Simulation summary

With r2SCAN, we obtain for tetragonal potassium molybdenum chloride K2MoCl6 (space group No. 139) an E_f of -1.69 eV per atom. In the lab, K2MoCl6 (Fm-3m) shows a formation enthalpy of -1475 kJ/mol, or -1.699 eV/atom (single crystal, 298 K). With r²SCAN+U, we obtain for TlFeCl6 (space group R-3) a volumetric mass density of 4.09 g/cc. With r2SCAN, we obtain for monoclinic lithium yttrium arsenide LiYAs2 (space group No. 11) (without spin polarization) an elastic shear modulus of 53 GPa and an E of 126 GPa. Calculations on K3Ra2BaSb3 (space group Imm2) with r2SCAN yield a mean atomic volume of 48.5 Å3/atom. Calculations on tetragonal CdBiO2Br (space group No. 107) with r²SCAN+rVV10 yield a volumetric mass density of 7.66 g/cc and a signed distance to the hull of all other phases (positive above) of 46 meV/atom. With r2SCAN, we obtain for rhombohedral copper chromium fluoride CuCrF6 (space group No. 148) a total magnetic moment per atom of 0.12 μB/atom. With PBE+U, we obtain for cubic MnPoF6 (space group No. 225) a largest local moment of 4.27 Bohr magnetons, a saturation magnetic polarisation J_s of 0.00 T and a magnetic energy difference ΔE = E_other − E_FM (lowest-energy other order) of -3 meV per magnetic atom. With HSEsol, we obtain for monoclinic potassium silver iodide KAg2I3 (space group No. 11) a computed minimum direct energy gap of 3.29 eV, a volumetric mass density of 4.49 g/cc and a signed distance to the hull of all other phases (positive above) of 23 meV/atom. With PBE+U, we obtain for CsCr3O8 (space group P-3m1) a mean atomic volume of 18.1 Å3/atom. Experimentally, CsCr3O8 (Pnma) has a volume of 15.12 Å³/atom (diffraction). Calculations on rhombohedral Nb2CBi2 (space group No. 166) with r²SCAN+rVV10 yield a mean atomic volume of 20.8 Å3/atom. Calculations on orthorhombic calcium scandium fluoride CaSc2F8 (space group No. 21) with HSE06 yield a computed minimum direct energy gap of 8.86 eV, a volumetric mass density of 2.15 g/cc and a signed distance to the hull of all other phases (positive above) of 79 meV/atom. With r²SCAN+U, we obtain for trigonal lithium manganese tungsten chloride LiMnWCl6 (space group No. 149) a volumetric mass density of 3.93 g/cc and a signed distance to the hull of all other phases (positive above) of 35 meV/atom. Calculations on triclinic calcium chromium nitride Ca2CrN3 (space group No. 2) with PBE yield a total magnetic moment per atom of 0.00 μB/atom. With r²SCAN+rVV10, we obtain for monoclinic thallium copper hafnium telluride TlCuHfTe3 (space group No. 11) a bulk modulus K of 35 GPa. Calculations on tetragonal barium iron hydride BaFeH8 (space group No. 129) with r2SCAN yield a mean atomic volume of 9.2 Å3/atom. Calculations on tetragonal calcium platinum germanide CaPtGe3 (space group No. 107) with r2SCAN yield a volumetric mass density of 7.60 g/cc, a signed distance to the hull of all other phases (positive above) of 38 meV/atom, a cohesive energy (E_coh) of 4.47 eV per atom and a density of states at the Fermi energy of 0.28 per eV per atom.